DFT results

1T-chromium ditelluride by vdW-DF3-opt2 → total magnetic moment per atom 0.81 Bohr magnetons per atom [experiment: saturation moment per atom 0.7 μB (magnetisation)]
EuCd$_{2}$P$_{2}$ in P-3m1, no. 164 by optB88-vdW → total magnetic moment per atom 1.40 Bohr magnetons per atom [experiment: saturation moment per atom 1.38 μB (trigonal CaAl2Si2-type, 1.8 K, magnetometry)]
Au$_{2}$Ti in I4/mmm by BLYP (remark: in its own antiferromagnetic order) → total magnetic moment per atom 0.00 Bohr magnetons per atom
C15 Pt$_{2}$La in Fd$\bar{3}$m by LAK → total magnetic moment per atom 0.00 Bohr magnetons per atom
V$_{4}$KO$_{10}$ in Cmcm by MS2 → total magnetic moment per atom 0.07 Bohr magnetons per atom
lawrencite (iron(II) chloride) by DFT-r2SCAN (remark: in its own antiferromagnetic order) → total magnetic moment per atom 0.00 Bohr magnetons per atom [experiment: saturation moment per atom 1.467 μB (single crystal, in a saturating field, 4.2 K, saturation magnetisation above the metamagnetic transition)]
Al$_{2}$Fe$_{3}$Si$_{4}$ in Cmcm by PBE+D3 → total magnetic moment per atom 0.00 Bohr magnetons per atom
Lu in P63/mmc by vdW-DF3-opt2 → total magnetic moment per atom 0.00 Bohr magnetons per atom
A15 vanadium-gallium by RPBE → total magnetic moment per atom 0.27 Bohr magnetons per atom
alpha-lithium ferrophosphate by DFT-r2SCAN (remark: in its own antiferromagnetic order) → total magnetic moment per atom 0.00 Bohr magnetons per atom [experiment: saturation moment per atom 0.6286 μB (orthorhombic olivine, single crystal, in a saturating field, 5 K, pulsed-field magnetization)]
GdB6 in Pm-3m by DFT-r2SCAN (remark: in its own antiferromagnetic order) → total magnetic moment per atom 0.00 Bohr magnetons per atom
rock salt ytterbium monoarsenide by rev-vdW-DF2 → total magnetic moment per atom 0.00 Bohr magnetons per atom
B2 cobalt monoaluminide by BLYP → total magnetic moment per atom 0.00 Bohr magnetons per atom
inverse spinel ferrous orthotitanate in Imma by vdW-DF2 → total magnetic moment per atom 0.00 Bohr magnetons per atom [experiment: Fe2TiO4 (ulvöspinel, Fd-3m): saturation moment per atom 0.029 μB (in a saturating field, approximate; weak net moment of a nominal antiferromagnet)]
CeCu2Si2 in I4/mmm by r²SCAN+D3 (remark: in its own antiferromagnetic order) → total magnetic moment per atom 0.00 Bohr magnetons per atom
HgCr2Se4 in Fd-3m by BEEF-vdW → total magnetic moment per atom 0.86 Bohr magnetons per atom [experiment: saturation moment per atom 0.806 μB (spinel)]
Rh2FeSn in I4/mmm by HSE06+D3 → total magnetic moment per atom 1.07 Bohr magnetons per atom [experiment: saturation moment per atom 0.925 μB]
Fe$_{4}$CaSb$_{12}$ skutterudite by revPBE → total magnetic moment per atom 0.12 Bohr magnetons per atom
antiperovskite Ni$_{3}$MgC by DFT-PBEsol → total magnetic moment per atom 0.00 Bohr magnetons per atom
C15 Ni$_{2}$Sc by r²SCANh → total magnetic moment per atom 0.03 Bohr magnetons per atom
La$_{5}$Si$_{3}$ in I4/mcm by DFT (LDA) → total magnetic moment per atom 0.00 Bohr magnetons per atom
marcasite chromium diantimonide by revPBE+D3 (remark: D3 may have made this false; in its own antiferromagnetic order) → total magnetic moment per atom 0.00 Bohr magnetons per atom [experiment: CrSb2 (I4/mcm): saturation moment per atom 0.4 μB (saturation moment)]
tetragonal titanium dodecaberyllide by DFT (LDA) → total magnetic moment per atom 0.00 Bohr magnetons per atom
Rh$_{2}$Lu Laves phase by PBE0 → total magnetic moment per atom 0.00 Bohr magnetons per atom